Calculations on the (001) surface plane of KF in Fm-3m (5.4 Å film) with PET-OMAD-S (machine-learned potential) yield a specific surface energy of 0.19 J m⁻². With PBE, we obtain for the (11-20) surface plane of GaAl3O6 in R-3 (9.7 Å film) a valence band maximum below the vacuum level of 7.35 eV. With LDA, we obtain for the (100) surface plane of orthorhombic TiNiSi (6.2 Å film) an average DOS within approximately ±0.2 eV of the Fermi level of 0.846 states/eV per atom. With HSE06@PBE, we obtain for the (100) surface plane of LaSi2NbO8 in I-4m2 (3.5 Å film) a valence band maximum below the vacuum level of 7.90 eV. With PET-OMAD-S (machine-learned potential), we obtain for Si2GeC in P-4m2 (remark: doubtful: the cell and its end members may not have kept one structure) an enthalpy of mixing ΔH_mix from the F-43m end members SiC and SiGe of 370.7 meV atom⁻¹. With PBE0, we obtain for SiGe7 in P-43m a calculated energy band gap of 1.31 eV. With r2SCAN, we obtain for a freestanding sheet of Ge2BiSb3Te8 in Pm (1 layer) (remark: doubtful) a valence band maximum below the vacuum level of 4.64 eV. Calculations on Zr substituting for Ta (site 1 of 3) in TiTa3C3 in R3m (1 in 12) with PET-MAD-S 1.6 (machine-learned potential) yield a ΔE_sub of -0.24 eV. With r2SCAN, we obtain for Ta2NbN3 in Amm2 an average DOS within approximately ±0.4 eV of the Fermi level of 0.065 states/eV per atom. In experiments on CoCl2 (R-3m), the optical gap is 3.35 eV (single crystal, charge-transfer absorption edge). With HSE06, we obtain for CdCl2-type CoCl2 in R-3m a calculated energy band gap of 4.17 eV. Calculations on neutral antisite Mo on the Al sublattice (next to 10 Al and 2 Mo) in MoAl5 in R-3c (48-atom cell, Mo-rich) with PBE yield a formation energy of 0.47 eV. Calculations on Pb2STe in R-3m with PBEsol yield a lattice constant a of 4.364 Å and a length of lattice vector c of 21.32 Å. Calculations on rock-salt ZrC in Fm-3m with RPBE yield an average DOS within approximately ±0.2 eV of the Fermi level of 0.153 states/eV per atom and an avg. Fermi velocity vF of 5.624 10⁵ m/s. With r2SCAN, we obtain for the (110) surface plane of tetragonal MoB (4.4 Å film) a workfunction of 4.70 eV. Calculations on a freestanding sheet of W3MoS6Se2 in Cm (2 layers) with LDA yield a calculated energy band gap of 1.09 eV. Calculations on Si substituting for As (site 2 of 3) in W2As3 in C2/m (8.33% Si) with TPSS yield an average DOS within approximately ±0.4 eV of the Fermi level of 0.407 states/eV per atom.